formula, symmetry, system, method, remark, result, measured
Ca3N2, P-3m1, -, SOGGA, -, volume 16.8 Å³ per atom, -
BiSb3P4S4, P1, -, optB88-vdW, doubtful, mean electron effective mass 0.33 electron masses, -
NiC2N2SeS, Cm, +3% uniaxial strain along [010], r2SCAN, -, net magnetic moment 0.29 μB per atom, -
IrGe, P4/nmm, -, PBEsol, doubtful: the cell is unstable against strain in DFT, elastic constant C11 170.7 GPa; elastic constant C12 277.6 GPa; elastic constant C13 163.2 GPa; elastic constant C33 314.1 GPa; elastic constant C44 40.52 GPa, -
ZnGePAs, R3m, at 1 GPa, LDA, -, volume 20.3 Å³ per atom, -
CaGeTe2, R-3m, -, r2SCAN, -, volume 30.0 Å³ per atom, -
In2Al3As3P2, R3m, at 4.5 GPa, PET-OMAD-S (machine-learned potential), -, volume 22.5 Å³ per atom, -
Mo4GeSi7, Pmm2, -, BEEF-vdW, -, density of states within about 0.4 eV of the Fermi level 0.134 states/eV per atom, -
ZnGa2O4, Imma, -, EV93, -, mean electronic relative permittivity 4.091; long-wavelength refractive index (mean over directions) 2.023, "ZnGa2O4 (Fd-3m): electronic permittivity = 3.78 (single crystal, infrared ellipsometry); ZnGa2O4 (spinel, Fd-3m): refractive index = 1.948 (single crystal, at 600 nm, ellipsometry)"
SrAg2O2, I4_1/amd, -, LDA+U, -, calculated band gap 1.59 eV, -
wurtzite-derived Zn2PN3, -, +2% biaxial strain in the (010) plane, HSE06, -, calculated band gap 3.92 eV, "Zn2PN3 (Cmc21): optical gap = 3.7 eV (at an unstated temperature, by diffuse reflectance spectroscopy, on a powder)"
HfZrMoTe6, P3m1, -, HSE06, doubtful: it includes the strain energy of another functional's geometry, formation energy -0.65 eV per atom, -
CrIr3, Pm-3m, +3% uniaxial strain along [111], PBEsol, -, net magnetic moment 0.30 μB per atom, -
Mn2InGe, P4/mmm, -, PBEsol+DMFT, -, largest lasting moment of a d shell in the paramagnet 2.064 μB; largest instantaneous moment of a d shell 2.692 μB, -
InGa5Sb6, R3, +2% biaxial strain in the (0001) plane, PBEsol+D3, -, "energy relative to the unstrained cell 8.373 meV/atom; mean in-plane stress, positive in tension 2.261 GPa", -
TaNbAs4, Cm, -1.5% uniaxial strain along [001], r2SCAN, -, longest distance from Ta to its first shell of neighbours 3.429 Å; mean transverse strain 0.321 %, -
In4AsP3, Cm, on the lattice of In4SbP3, PBEsol, doubtful: the gap is so narrow that the bands may be crossed or inverted, calculated band gap 0.06 eV, -
CuPb2As3, Cc, -, PBEsol, -, volume 27.0 Å³ per atom, -
Mg2CdHg4S7, R3m, -, PBEsol, -, bulk modulus 59 GPa, -
BaZnF4, Cmcm, -, PET-MAD-S 1.6 (machine-learned potential), -, formation energy -3.44 eV per atom, -
W2NiAl3, R-3m, -3% uniaxial strain along [0001], HSE06, -, lowest optical phonon at the zone centre (negative if imaginary) 116.9 cm⁻¹, -
WPdCo, Cmcm, -, PET-OMat-S (machine-learned potential), without LO-TO splitting, highest zone-center phonon frequency 281 cm⁻¹, -
AlB5N6, P3m1, -, r2SCAN, -, lattice constant a 2.645 Å; lattice constant c 13.14 Å; density 3.442 g/cm³; mean distance to the nearest neighbour 1.576 Å; shortest distance from B to its first shell of neighbours 1.529 Å; longest distance from B to its first shell of neighbours 1.618 Å, -
Sr2CuAl, R3m, on the lattice of Sr2PtAl, PBEsol, -, calculated band gap 0.00 eV, -